Simulation summary

Formula  Symmetry  Case  Method  Remark  Result  measured
VPd$_{11}$(010)  Cmmm, #65  17.4 Å film  DFT-r2SCAN  -  density of states within about 0.2 eV of the Fermi level 1.184 states/eV per atom  -
Heusler InPd2Er (110)  -  9.4 Å film  DFT-r2SCAN  -  work function 3.60 eV  -
ZrTaC$_{2}$(100)  P4/nmm, #129  8.0 Å film  DFT-PBEsol  -  work function 3.60 eV  -
HfNbN2  Pbcm  neutral Hf vacancy, 32-atom cell, from the pure elements  DFT-r2SCAN  doubtful  defect formation energy 3.59 eV  -
RhSn4  Ccce  (010) surface, 11.5 Å film  DFT (LDA)  doubtful: it includes the strain energy of another functional's geometry  surface energy 0.73 J/m²  -
BaAgZn$_{2}$  R3m, #160  -  GAM  -  density of states within about 0.4 eV of the Fermi level 0.617 states/eV per atom  -
Co2AgCu  P3m1  Li substituting for Cu (next to 3 Ag and 9 Cu), 16.7% Li  DFT-PBEsol  -  density of states within about 0.4 eV of the Fermi level 0.779 states/eV per atom; spin polarisation near the Fermi level -53.73 %; net spin moment of the cell 19.32 μB; largest spin moment on one atom 1.715 μB  -
Al$_{2}$InGa$_{5}$As$_{7}$Sb  Pm, #6  -  DFT-r2SCAN  -  density 4.981 g/cm³; mean distance to the nearest neighbour 2.480 Å; lattice constant a 7.083 Å; lattice constant b 4.088 Å; lattice constant c 13.61 Å; β of the conventional cell 100.2 °  -
ZnTe  P63mc  (10-10) surface, 3.7 Å film  DFT-r2SCAN  -  electron affinity 3.27 eV  ZnTe (F-43m): electron affinity = 3.5 eV (300 K)
YAlCO(11-20)  P6$_{3}$mc, #186  8.6 Å film  N12-SX  -  ionization potential 3.56 eV  -
FeCoNiB3  Cm  neutral Ni vacancy (site 2 of 2), 36-atom cell, from the pure elements  DFT-PBEsol  -  defect formation energy 2.01 eV  -
Mg$_{14}$CuAl  P-6m2, #187  neutral Cu interstitial ($\mathrm{Cu_{i}}$), 48-atom cell  DFT-r2SCAN  -  largest shift of a host atom 0.657 Å  -
Rh$_{5}$Al(100)  Cmmm, #65  11.3 Å film  r2SCAN+SOC  -  work function 4.91 eV  -
Ga$_{2}$Al$_{3}$N$_{4}$P  R3m, #160  -  r2SCAN-L  -  density of states within about 0.4 eV of the Fermi level 0.065 states/eV per atom  -
LaVO$_{4}$(100)  P4/nbm, #125  5.7 Å film  r2SCAN+rVV10  -  theoretical band gap 3.64 eV  LaVO4 (P21/c): optical gap = 3.4 eV (roughly, from a Tauc plot that assumes an indirect gap, at room temperature, by diffuse reflectance, on a polycrystal)
VNi2Ga  Fm-3m  (110) surface, 4.0 Å film  DFT-HSE06  -  density of states within about 0.2 eV of the Fermi level 0.404 states/eV per atom  -